DFT results

compound & symmetry & case & functional & remark & result & measured \\
\hline
CsDy3Se5 & Pnma & - & HSE06 & 4f levels left out & theoretical least direct gap 2.05 eV & - \\
Ag2HgGeTe2S2 & C2 & - & HSE06 & - & theoretical band gap 0.86 eV & - \\
CoGaSn & F-43m & - & G₀W₀@r2SCAN & - & lifetime of electrons at 2 eV by G0W0 6.8 fs; inelastic mean free path of electrons at 2 eV by G0W0 5.6 nm; inelastic mean free path of electrons at 5 eV by G0W0 3.1 nm; lifetime of holes at 2 eV by G0W0 2.1 fs; inelastic mean free path of holes at 2 eV by G0W0 0.8 nm & - \\
Ba$_3$NiO$_4$ & P4$_2$/mmc & - & r2SCAN+U & - & bulk modulus 92 GPa & - \\
ZnVN$_2$ & I-42d & - & r²SCAN & - & shear modulus 58 GPa; Young's modulus 157 GPa & - \\
NaGaSb$_4$ & Pnma & temperature: 600, bands: hse06, carriers: electrons, doping: 19 & strained cells' stresses (r2SCAN+rVV10) & - & longitudinal modulus, as AMSET was given it 49 GPa & - \\
MgSbSe$_2$I & P2$_1$/m & - & HSE06+D3 & - & theoretical band gap 1.41 eV & - \\
AlBPN & R3m & - & r2SCAN+rVV10 & - & bulk modulus 178 GPa & - \\
iron disilicide (FeSi$_2$) & P4/mmm & - & r²SCAN & - & density 5.07 g/cm³; energy above competing phases 71 meV/atom; cohesive energy 4.88 eV/atom; states at Fermi level 0.30 per eV per atom & density = 4.74 g/cm³ (tetragonal, 298 K) \\
Li3Pt4Ge & Cmmm & spin-orbit: if heavy & the Boltzmann equation for a metal (on r2SCAN's electron-phonon coupling, with PBEsol's spin-orbit correction) & - & phonon-limited resistivity at 300 K 5.79 μΩ cm; phonon-limited resistivity at 300 K along the best direction in r2SCAN, with any correction for spin-orbit coupling 5.57 μΩ cm; ratio of the highest to the lowest resistivity by direction in r2SCAN, with any correction for spin-orbit coupling 1.11; mean free path of electrons at 300 K in r2SCAN, with any correction for spin-orbit coupling 37.5 nm; Drude lifetime of the electrons at 300 K in r2SCAN, with any correction for spin-orbit coupling 33.5 fs; resistivity at 300 K of a square wire 8 nm wide in r2SCAN, with any correction for spin-orbit coupling 28.7 μΩ cm & - \\
CrAlSi & I4mm & - & r²SCAN & the magnetic order is undecided & net magnetic moment 0.00 μB/atom & - \\
dysprosium sesquisulfide (Dy$_2$S$_3$) & R-3c & - & r2SCAN with independent particles and G0W0's gap, at long wavelengths & - & long-wave birefringence by independent particles 0.031; long-wave refractive index by independent particles 2.26 & - \\
W$_4$Re$_2$C$_5$ & P6$_3$/mmc & without spin polarization & r²SCAN & - & density 16.44 g/cm³; cohesive energy 7.87 eV/atom; states at Fermi level 0.198 per eV per atom & - \\
Cd$_4$GeTeS$_5$ & Cc & (010) surface & r²SCAN & - & ionization energy 6.04 eV & - \\
DyMgSn & I4/mmm & - & r²SCAN & - & volume 25.4 Å³/atom & - \\
CuAlGeSiN$_4$ & Pc & - & r²SCAN & - & net magnetic moment 0.00 μB/atom & - \\
KN$_3$H & P1 & - & HSE06 & - & static dielectric constant 5.5 & - \\
Y$_8$CuP$_5$S$_3$ & P6$_3$/mmc & - & r²SCAN & - & ratio of the second-greatest to the greatest of the three principal plasma energies 1; share of sunlight that a flat surface absorbs 56 %; transmittance of daylight through a film 10 nm thick 64 %; plasmonic quality −ε1/ε2 at 633 nm 0.00; reflectance at 633 nm 25 %; contrast of the reflectance between polarisations at 633 nm 10 points & - \\
Ce3Be3Al2O12 & Ia-3d & - & HSE06 & - & theoretical least direct gap 3.30 eV & - \\
spinel nickel orthogermanate & - & - & r2SCAN+U & - & shear modulus 91 GPa; Young's modulus 239 GPa & - \\
K$_3$Ni$_5$O$_{10}$ & Cm & temperature: 300 & Boltzmann equation in PET-OMat, on a structure that the potential relaxed and DFT didn't & without scattering by spins & mean lattice thermal conductivity at 300 K by the Boltzmann equation in a learned potential 2.35 W/(m K); lattice thermal conductivity in its best direction at 300 K by the Boltzmann equation in a learned potential 3.53 W/(m K); lattice thermal conductivity in its worst direction at 300 K by the Boltzmann equation in a learned potential 0.81 W/(m K); ratio of the best direction's lattice thermal conductivity to the worst's at 300 K by the Boltzmann equation in a learned potential 4.37; mean lattice thermal conductivity with one isotope of each element at 300 K by the Boltzmann equation in a learned potential 2.37 W/(m K); lattice thermal conductivity along a at 300 K by the Boltzmann equation in a learned potential 2.70 W/(m K) & - \\
LiCa4Ni3H12 & Im-3m & - & r²SCAN & - & formation energy -0.51 eV/atom & - \\
KZnP & P6$_3$/mmc & - & HSE06 & - & theoretical least direct gap 1.76 eV & - \\
Zr$_2$Se$_3$ & R-3 & start: r²SCAN & G₀W₀@r2SCAN & - & lifetime of electrons at 2 eV by G0W0 2.4 fs; inelastic mean free path of electrons at 2 eV by G0W0 0.6 nm; lifetime of holes at 2 eV by G0W0 12.5 fs; inelastic mean free path of holes at 2 eV by G0W0 3.9 nm; inelastic mean free path of electrons at 5 eV by G0W0 0.6 nm & - \\
GaV$_2$O$_4$ & I4$_1$/amd & - & r²SCAN & - & shear modulus 76 GPa; Young's modulus 203 GPa & - \\
YNb$_3$O$_6$ & P-62m & - & HSE06 & - & volume 12.6 Å³/atom & - \\
γ-Ca2SiO4 & Pnma & - & r²SCAN & - & volume 13.7 Å³/atom & volume = 13.72 Å³/atom (diffraction) \\
Sc$_7$Ti$_2$TaN$_{10}$ & P2/m & - & r²SCAN & - & volume 10.8 Å³/atom & - \\
TlI3 & P-3c1 & (11-20) surface & r2SCAN+rVV10 & - & surface energy 0.22 J/m2 & - \\
LaDyZn2Ga2 & P3m1 & - & PBEsol & - & volume 20.8 Å³/atom & - \\
Mg$_2$Zn & Pnnm & - & r²SCAN & - & formation energy 0.00 eV/atom & - \\
Ba$_2$Cu$_2$O$_5$ & Pna2$_1$ & - & AMSET without the carriers' screening of phonons (r2SCAN's bands fitted to HSE06's, with spin-orbit coupling) & - & share of polar phonons in the pure crystal's scattering of holes at 300 K 99 %; ratio of the best axis's peak power factor with holes at 300 K by AMSET to the worst axis's at that doping 11.1; peak power factor with holes at 300 K by AMSET along the best axis 3.0 μW/(cm K²); conductivity with 10¹⁹ holes per cm³ at 300 K by AMSET 2 S/cm; mobility with 10¹⁹ holes per cm³ at 300 K by AMSET 1 cm²/(V s) & - \\